DFT results

Task: estimate the LAK result for Zn2MoO4(TeO3) in P21.
Answer: volume 14.6 Å3/atom
As measured, it has a volume of 14.14 Å³/atom (293 K, diffraction).

Q: What does LAK give for La3LuSe6 in Pnnm?
A: The volume is 28.6 Å3/atom.
As measured, La3LuSe6 (Pnnm) has a volume of 26.68 Å³/atom (193 K, diffraction).

Q: What does r²SCAN+D4 give for K3Ta2AsSe11 in Cc?
A: The volume is 28.1 Å3/atom.
In the lab, it shows a volume of 27.78 Å³/atom (diffraction).

Task: estimate the revPBE result for Ag2VI3O11 in Pbca.
Answer: volume 17.7 Å3/atom

Q: What does HSE give for orthorhombic ZnSb in Pbca?
A: The volume is 24.7 Å3/atom.
When it is measured, the volume is 24.41 Å³/atom (diffraction).

Q: What does AM05 give for ZnMn2O4 in I41/amd?
A: The volume is 10.6 Å3/atom.
When it is measured, the volume is 10.80 Å³/atom (diffraction).

Task: estimate the optB88-vdW result for hexagonal TbInO3 in P63cm.
Answer: volume 14.4 Å3/atom
In the lab, it shows a volume of 14.14 Å³/atom (273 K, diffraction).

Q: What does rVV10 give for calcite-type VBO3 in R-3c?
A: The volume is 9.2 Å3/atom.
When it is measured, the volume is 8.64 Å³/atom (diffraction).